DFT results

| crystal | symmetry | case | method | remark | result | lab value |
|---|---|---|---|---|---|---|
| O1 Se1 Ti1 | #144 | using the GeSeO cell parameters | DD-r2SCANH | - | calculated E_gap 2.21 eV | - |
| C13H9BrN2O2Te | #14 | - | r2SCAN+D3(BJ) | - | ⟨d⟩ from the Te site to its 2 NNs 1.997 Å | - |
| C24H18N6 | #2 | +2.4% (010) biaxial strain | rev-vdW-DF2 | - | calculated E_gap 0.18 eV | - |
| RuIrAg3Al5 | Cm | on the lattice of RuIrCu3Al5 | vdW-DF-C09 | - | DOS near EF (about ±0.2 eV) 0.290 states/eV per atom | - |
| Co1 Ga2 Hf1 | #63 | +1% (100) biaxial strain | PET-OMat-S (machine-learned potential) | - | mean atomic volume 15.5 Å³/atom | unstrained Co1 Ga2 Hf1 (I4mm): volume 15.17 Å³/atom (diffraction) |
| Hf3ZrFe4 | I4/mmm | I4/mmm order with 50% unlike pairs | r2SCAN-L | doubtful: it includes the strain energy of another functional's geometry | formation energy from the elements -0.25 eV/atom | - |
| YScZnIn | P-43m | - | PBEsol | - | compression modulus 71 GPa | - |
| Nb1 Si4 Ti1 | #12 | +3% (001) biaxial strain | r2SCAN | - | mean atomic volume 15.2 Å³/atom | - |
| Al1 N1 Zr3 | #63 | under uniaxial strain of +2% in the [010] direction | LDA | - | mean atomic volume 16.8 Å³/atom | - |
| Sb1 Sc4 Sn1 Te2 | #10 | using the Sc4SnAsTe2 cell parameters | r2SCAN-L | - | DOS near EF (about ±0.2 eV) 0.329 states/eV per atom | - |
| S1 Se3 Te2 Zr3 | #156 | +1.2% (0001) biaxial strain | HSE06+D3(BJ) | doubtful | calculated direct band gap 0.594 eV | - |
| Ag2 Hg1 S1 Se3 Sn1 | #8 | - | HSE06 | doubtful: it includes the strain energy of another functional's geometry | formation energy from the elements -0.32 eV/atom | - |
| B3 K1 S5 | #1 | - | r2SCAN50 | - | calculated E_gap 6.27 eV | - |
| C1 Hf2 N4 | #164 | +3% (0001) biaxial strain, out-of-plane dimension fixed | HSE06 | - | calculated direct band gap 3.574 eV; harmonic mean of the directional hole effective masses 1.006 mₑ; average in-plane stress (tensile positive) 10.32 GPa | - |
| Se6 Sn2 Zr1 | #163 | - | HSE06+D3(BJ) | - | calculated E_gap 0.76 eV | - |
| CdI2-type ZrTe2 | - | under uniaxial strain of -2% in the [11-20] direction | r2SCAN+D3(BJ) | - | avg. transverse strain εT 0.405 % | - |
| B2 Ca1 Se4 | #66 | - | HSE06 | - | calculated E_gap 2.36 eV | - |
| cubic spinel ZnGa2O4 | - | +1.5% (001) biaxial strain | HSE06 | - | density 6.054 g/cm³; average nearest-neighbour interatomic distance 1.980 Å; shortest Zn–neighbor distance in the first coordination shell 1.992 Å; d_max from Zn to its first coordination shell 1.992 Å; perpendicular strain ε⊥ along the (001) normal -1.708 % | unstrained ZnGa2O4 (Fd-3m): density 6.15 g/cm³ |
| F2 H18 N2 Pd1 Si6 | #12 | - | r2SCAN+rVV10+SOC | - | formation energy from the elements -0.25 eV/atom | - |
| Cd3BeS2Te2 | Pm | +1.5% biaxial strain in the (001) plane | r2SCAN | - | average electron effective mass 0.16 mₑ | - |
| Hg1 Pt2 Sc1 | #123 | - | WC+SOC | - | DOS near EF (about ±0.2 eV) 0.526 states/eV per atom; avg. Fermi velocity vF 4.562 10⁵ m/s | - |
| C8H2Cl4O4 | C2/m | - | rVV10 | - | density 2.002 g/cm³; average nearest-neighbour interatomic distance 1.352 Å; cell parameter a 8.203 Å; b 11.22 Å; lattice constant c 5.489 Å; lattice angle β of the conventional cell 94.07 deg | - |
| Pt1 S4 Ta1 | #10 | - | r2SCAN+rVV10 | - | DOS near EF (about ±0.2 eV) 0.531 states/eV per atom | - |
| Cu3 K2 Rb1 Sb2 | #166 | - | PET-MAD-S 1.6 (machine-learned potential) | - | formation energy from the elements -0.31 eV/atom | - |